[PET-OMat-S (machine-learned potential)] A15 Zr3Au [#223], Ag(Au), 1 in 8: energy of substitution = 1.31 eV
[HSE06@PBE] monoclinic GaAlO3(100) slab, 17.7 Å film: calculated energy band gap = 5.04 eV [measured: GaAlO3 (alloy, R-3c): band gap 6.45 eV (film, XPS energy-loss onset)]
[PBE+D3(BJ)] SnGeS2Se2 [Cm], sheet, 2 layers: average nearest-neighbor distance = 2.524 Å, height difference Δz between the highest and lowest atoms = 9.047 Å, mean interlayer distance = 5.890 Å
[PBEsol] Cu3In2AlO6(100) slab [#12], 14.1 Å film: average nearest-neighbor distance = 1.870 Å, distance between the top and bottom atomic planes of the slab = 13.48 Å, shortest interatomic distance = 1.784 Å
[LDA] BiSbS3 [P21/m], sheet, 2 layers: calculated energy band gap = 0.55 eV
[PBEsol] GaAl4P3Sb2 [#160] (remark: without LO-TO splitting): highest Γ-point phonon frequency = 438 1/cm
[PBE+D3] Sn2Si3CGe4 [#44], Bi(Ge) (site 1 of 4), 25% Bi: density of states within about 0.4 eV of the Fermi energy = 0.181 states/eV per atom
[HSE06+D3(BJ)-ATM] LiLaTiO4 [#129]: calculated energy band gap = 3.94 eV